DFT-PBE gives Mn5Co4Pd (P4/mmm) a density of states within about 0.2 eV of the Fermi level of 0.746 states/eV per atom, a spin polarisation near the Fermi level of 69.31 % and a largest spin moment on one atom of 3.335 μB.
DFT-PBEsol predicts that a 2D sheet of palladium selenite (+1.5% in-plane biaxial strain) has an ionization potential of 5.41 eV.
PET-OMat-S (machine-learned potential) gives Ge3As4 (P63/m) a volume of 27.6 Å³ per atom.
rigid-ion Morse (force field) gives tetragonal SrTiO3 (I4/mcm) (remark: doubtful: this method may have relaxed the cell to another structure than the given one) a lowest optical phonon at the zone centre (negative if imaginary) of 169.3 cm⁻¹.
DFT-PBE gives ZrSi3O8 (C222) (remark: doubtful: it includes the strain energy of another functional's geometry) an energy of formation of -2.56 eV per atom.
DFT (LDA) predicts that ordered Sc0.75In0.25N (Cmmm) has a hole mass (harmonic mean over directions) of 0.421 m_e.
rVV10 predicts that WSTe (P3m1) (in the HfSTe lattice) has a lowest optical phonon at the zone centre (negative if imaginary) of 49.77 cm⁻¹.
DFT-PBEsol predicts that ordered Si1.5Sn0.5C (P3m1) has a density of states within about 0.2 eV of the Fermi level of 0.096 states/eV per atom.
DFT (LDA) predicts that CSi13 (R3) has a mean electron mass of 0.26 electron masses.
CHGNet 0.3.0 (machine-learned potential) gives B2 CoAl (Pm-3m) (+1% biaxial strain in the (001) plane) (remark: without LO-TO splitting) a top optical phonon of 209 cm⁻¹.
DFT-PBEsol gives MoCrBi4 (C2) a volume of 25.3 Å³ per atom.
rVV10 predicts that CdCl2-type cobalt chloride (R-3m) (uniaxial strain ε = +0.8% along [11-20]) has a volume of 20.9 Å³ per atom. Experimentally, unstrained CoCl2 (R-3m) has a volume of 21.09 Å³/atom (diffraction).